* LuBa2PO6 in Fm-3m: HSE06+BSE n_BSE(589 nm) 2.114
* Zn5MgO6 in P-3m1, +0.5% uniaxial strain along [0001]: HSE06+BSE n_BSE(589 nm) 2.101
* CaMgO2 in R-3m, -0.8% biaxial strain in the (0001) plane: HSE06+BSE n_BSE(589 nm) 1.956
* rhombohedral AlLaO3: HSE06+BSE n_BSE(589 nm) 2.146; vs experiment: refractive index 2 (single crystal, at 611 nm)
* GaAlSc2N4 in C2/m, -1.2% biaxial strain in the (001) plane: HSE06+BSE n_BSE(589 nm) 2.856
* Ca2TiO4 in I4/mmm: HSE06+BSE n_BSE(589 nm) 2.227
* Zn2SiO4 in I-42m: HSE06+BSE n_BSE(589 nm) 1.810; vs experiment: Zn2SiO4 (β): refractive index 1.7 (at 589 nm, mean index)
* ScInN2 in P-4m2, -1.5% uniaxial strain along [001]: HSE06+BSE n_BSE(589 nm) 2.801
* Al2MgO4 spinel, -1% biaxial strain in the (110) plane: HSE06+BSE n_BSE(589 nm) 1.771; vs experiment: unstrained Al2MgO4 (cubic spinel, Fd-3m): refractive index 1.72 (ceramic)
* AlGaN2 in R3m, +1% uniaxial strain along [11-20], other dimensions held: HSE06+BSE n_BSE(589 nm) 2.391
* Sn2ZrSiO8 in Cmm2: HSE06+BSE n_BSE(589 nm) 2.034
* SnSrO3 in Cmcm, +1.6% uniaxial strain along [100]: HSE06+BSE n_BSE(589 nm) 2.071
* γ-Mg2GeO4, -1% biaxial strain in the (001) plane: HSE06+BSE n_BSE(589 nm) 1.836; vs experiment: unstrained Mg2GeO4 (Fd-3m): refractive index 1.769 (powder, at 589 nm, grain immersion in white light)
* ZnMg5O6 in P4/mmm, +1% biaxial strain in the (001) plane: HSE06+BSE n_BSE(589 nm) 1.870
* Al2LaYO6 in R-3: HSE06+BSE n_BSE(589 nm) 1.914
* SrHOI in P6_3mc, -1% biaxial strain in the (0001) plane: HSE06+BSE n_BSE(589 nm) 2.016